Calculated properties

formula & symmetry & system & functional & remark & result & experiment \\
\hline
orthorhombic NiB4O7 & Cmcm, #63 & temperature: 300 & Boltzmann equation in r2SCAN+U & without scattering by spins & average κ_lat (r2SCAN+U, 300 K) 36.6 W/mK; κ_lat along the lowest-conductivity axis (T = 300 K, BTE, r²SCAN+U) 33.42 W/mK; lattice thermal conductivity anisotropy κ_max/κ_min at 300 K (r2SCAN+U, BTE) 1.16 & - \\
tetragonal Sn2HgMgAs4 & I-4, #82 & - & hybrid DFT (HSE06) & - & computed band gap 0.46 eV & - \\
trigonal Mo4Ti3C7 & P3m1, #156 & - & DFT (r2SCAN) & - & ΔEf -0.49 eV/atom & - \\
trigonal LaNa2O2 & P-3m1, #164 & - & r2SCAN+rVV10 & - & atomic volume 20.3 Å³ per atom & - \\
RhGa6 & Ccce & - & DFT-PBEsol & - & calculated density 7.49 g/cm^3; energy above the convex hull of competing phases 32 meV atom⁻¹; density of states at the Fermi level 0.31 per eV per atom & - \\
Be2PN3 & Cmc21 & - & DFT (r2SCAN) & - & calculated density 3.23 g/cm^3; energy above the convex hull of competing phases -164 meV atom⁻¹; cohesive energy 5.39 eV/atom & - \\
HfTiO4 & C2/c & - & MPB, on r2SCAN with the gap of HSE06 & - & short-wavelength limit of anomalous group-velocity dispersion in a waveguide 567 nm & - \\
Ti5Ge3 & P63/mcm & - & DFT (r2SCAN) & - & atomic volume 16.0 Å³ per atom & volume 16.06 Å³/atom (diffraction) \\
orthorhombic MgK2S2 & Ibam, #72 & temperature: 300 & hybrid DFT (HSE06) & - & highest principal lattice thermal conductivity at 300 K from the Peierls–Boltzmann equation with the HSE06 hybrid functional 1.94 W/mK; mean lattice contribution to the thermal conductivity at 300 K with all elements monoisotopic (Boltzmann equation, HSE06) 1.40 W/mK; fractional four-phonon scattering rate Γ4/Γ_tot of heat-carrying phonons at 300 K from the HSE06 Boltzmann transport equation (BTE) 15.4 %; phonon mean-free-path at a normalised accumulated thermal conductivity of 0.5 at 300 K (Peierls–Boltzmann equation, HSE06) 5.8 nm; κL along a at 300 K (HSE06, BTE) 1.19 W/mK; κ_lat along the b axis at 300 K from the phonon Boltzmann equation in HSE06 1.02 W/mK & - \\
hexagonal W3O13P2 & P-62m, #189 & - & DFT-PBEsol & - & atomic volume 14.2 Å³ per atom & W3O13P2 (Pnma): volume 13.77 Å³/atom (diffraction) \\
Hf2ZrB4N & R-3m & - & DFT (r2SCAN) & - & ΔEf -1.25 eV/atom & - \\
Ga4SiSe4 & I-4 & - & hybrid DFT (HSE06) & - & computed minimum direct energy gap 2.31 eV; bandgap calculated with spin–orbit coupling (SOC) 2.20 eV; calculated density 4.68 g/cm^3; energy above the convex hull of competing phases 45 meV atom⁻¹ & - \\
tetragonal AlBN2 & I-42d, #122 & - & DFT (r2SCAN) & - & atomic volume 8.0 Å³ per atom & - \\
cubic SnY3B & Pm-3m, #221 & - & DFT-PBEsol & - & shear modulus G 54 GPa; E 129 GPa & - \\
Be2SnP2Se & I-4m2 & - & DD-r2SCANH with spin-orbit coupling & - & difference between the lowest direct and fundamental band gaps (E_dir − Eg) in DD-r2SCANH 0.09 eV & - \\
cubic BiY4Se3 & Pm-3m, #221 & - & r2SCAN+rVV10 & - & K0 77 GPa & - \\
Mn4Ni3As4 & P-43m & (321) surface & DFT (r2SCAN) & - & E_surf 1.35 J/m2 & - \\
rhombohedral Nb2BaO6 & R3m, #160 & - & r2SCAN+rVV10 & - & dn_avg/dP 10.67 10⁻³ per GPa; maximum acousto-optic figure of merit M2 for longitudinal waves 34.76 10⁻¹⁵ s³/kg; maximum Brillouin figure of merit n⁷p²/(ρv) 1648 10⁻⁹ m² s/kg & - \\
trigonal W2Se3S & P3m1, #156 & - & r2SCAN+rVV10 & - & calculated density 8.82 g/cm^3; energy above the convex hull of competing phases 8 meV atom⁻¹; cohesive energy 5.34 eV/atom & - \\
SrZnO2 & P3m1 & - & DD-r2SCANH with spin-orbit coupling & - & difference between the lowest direct and fundamental band gaps (E_dir − Eg) in DD-r2SCANH 0.04 eV & - \\
tetragonal InAuSiTe4 & I-4, #82 & temperature: 900, bands: hse06, carriers: electrons, doping: 19 & r2SCAN's bands fitted to HSE06's (with spin-orbit coupling) & - & Eg used (HSE06+SOC) 1.31 eV & - \\
rhombohedral Al2Pt5O4 & R3m, #160 & - & DFT (r2SCAN) & - & atomic volume 11.9 Å³ per atom & - \\
monoclinic BeLi2SiO4 & Pc, #7 & - & hybrid DFT (HSE06) & - & computed band gap 8.04 eV & - \\
monoclinic YTe3 & P2_1/m, #11 & - & r2SCAN+rVV10 & - & calculated density 6.01 g/cm^3; energy above the convex hull of competing phases 132 meV atom⁻¹; cohesive energy 3.92 eV/atom; density of states at the Fermi level 0.48 per eV per atom & - \\